In experiments on unstrained NaH (Fm-3m), the volume is 14.53 Å³/atom (diffraction). According to DFT-PBE, NaH [Fm-3m] (-1% biaxial strain in the (001) plane) has a cell volume per atom of 14 Å³/atom. As measured, unstrained SrPb3 (P4/mmm) has a volume of 30.84 Å³/atom (diffraction). According to SevenNet-0 (machine-learned potential), SrPb3 [Pm-3m] (-3% biaxial strain in the (001) plane) has a cell volume per atom of 31 Å³/atom.